Computed values

Experiment gives InAs0.5Sb0.5 (alloy, zinc blende, F-43m) a band gap of 0.11 eV (film, 5 K, magneto-infrared transmission). According to LDA (VWN), CuPt-ordered InAs₀.₅Sb₀.₅ (at 6 GPa) has a theoretical electronic band gap of 0.00 eV.